First-principles data

We ran DFT-LDA on hexagonal BN (-3% uniaxial strain along [1-100]) and found that its mean atomic volume is 9 Å³ per atom. Experiment gives unstrained BN (P63/mmc) a volume of 9.04 Å³/atom (diffraction).

We ran GLLB-SC on monoclinic ordered Ge0.5Si0.5O2 (space group C2, monoclinic) (-3.6% biaxial strain in the (001) plane) and found that its calculated direct gap E_g,dir is 7.450 eV.

We ran GGA-PBEsol on rhombohedral Li2MnTa3O8 (space group R3m, rhombohedral) (+3% uniaxial strain along [0001]) and found that its mean atomic volume is 11 Å³ per atom.

We ran optB88-vdW on orthorhombic ordered MoS0.5Se1.5 (space group Pmn21, orthorhombic) (-0.8% biaxial strain in the (001) plane) (remark: doubtful) and found that its m_e* is 0.57 m0.